Computed values

HSE06 hybrid DFT run on rock-salt ScSe (Fm-3m, no. 225), molybdenum at the scandium position, 1 out of 16 (remark: doubtful) finished: substitution energy = 3.31 eV
DFT-LDA run on HfZrTaS6, Br substituting for S (next to 1 Hf and 2 Zr) in a sheet, 1 in 18 (remark: doubtful: it includes the strain energy of another functional's geometry) finished: substitution energy = -0.25 eV
optB88-vdW run on Y6In2C(111) surface (Fm-3m, no. 225), slab thickness = 22.4 Å (remark: doubtful: it includes the strain energy of another functional's geometry) finished: surface energy = 1.09 J/m2
GGA-PBEsol run on NbNiSi2 (P4/nmm, no. 129), neutral silicon vacancy (8-fold site), 32-atom host supercell (remark: doubtful) finished: net spin moment of the cell = 0.785 μB
HSE06 hybrid DFT run on BeHgZn2Te4 (I-4), Ga substituting for Zn (site 2 of 2), 1 in 10 finished: calculated widest gap near the Fermi level = 1.495 eV, calculated gap between filled and empty levels = 0.000 eV
GGA-PBEsol run on KAcCl4 (P4/mmm, no. 123), barium at the potassium position, 1 out of 4 finished: substitution energy = 0.36 eV
r2SCAN+rVV10 run on TaWMo2C4 (P3m1, no. 156), nitrogen at the carbon position (next to 3 Ta and 3 W), 1 out of 16 finished: density of states within about 0.4 eV of the Fermi level = 0.292 states/eV per atom
AM05 run on Ba8Cu5AuZn2 (Fmm2, no. 42) (remark: doubtful: it includes the strain energy of another functional's geometry) finished: energy of mixing from Ba4Au3Zn and Ba4Cu3Zn in the Pmm2 structure = -1.840 meV/atom
r2SCAN+SOC run on TaMo3(001) surface (P4/nmm, no. 129), slab thickness = 12.7 Å finished: density of states within about 0.2 eV of the Fermi level = 1.188 states/eV per atom
PET-OMAD-S (machine-learned potential) run on TaW5As6 (Amm2, no. 38) finished: shear modulus (Hill average) = 82.17 GPa, Young's modulus (Hill average) = 217.0 GPa, highest zone-centre vibration of the computed cell = 320.1 cm⁻¹, energy of mixing from WAs and TaAs in the Cmcm structure = 15.21 meV/atom, Poisson's ratio (Hill average) = 0.321, longitudinal speed of sound in a polycrystal = 4.790 km/s
HSE12 run on Rb2ZrCl4Br2 (I4/m), (101) surface, 17.9 Å film finished: calculated band gap = 5.00 eV [experiment: bulk Rb2ZrCl4Br2 (alloy, Fm-3m): optical gap 3.78 eV (optical band gap)]
LAK run on Ga7Te10 (R32, no. 155) finished: calculated widest gap near the Fermi level = 1.314 eV, calculated gap between filled and empty levels = 1.314 eV
HSE06 hybrid DFT run on Li2H4O2BrI (Pmm2), S substituting for O (site 1 of 2), 1 in 8 finished: calculated widest gap near the Fermi level = 4.957 eV, calculated gap between filled and empty levels = 4.957 eV
mBEEF run on FrRb2Ag3As2 (R-3m, no. 166), silicon at the arsenic position, 1 out of 8 finished: net spin moment of the cell = 1 μB, largest spin moment on one atom = 0.164 μB
DFT-LDA run on Rb2Sb2SSe3 (P1), As substituting for Se (site 1 of 3), 1 in 12 finished: net spin moment of the cell = 1 μB, largest spin moment on one atom = 0.464 μB
HSE06 hybrid DFT run on NbNiCuAl (F-43m), (110) surface, 6.3 Å film finished: work function = 4.60 eV